Simulation summary

Formula	Symmetry	Functional	Volume per atom [A^3/atom]	measured
ZrSnSi2O8	Cm	PBE	22.9	-
MgAgAs-type AuScSn	-	PET-OMat-S (machine-learned potential)	23.0	volume 22.04 Å³/atom (diffraction)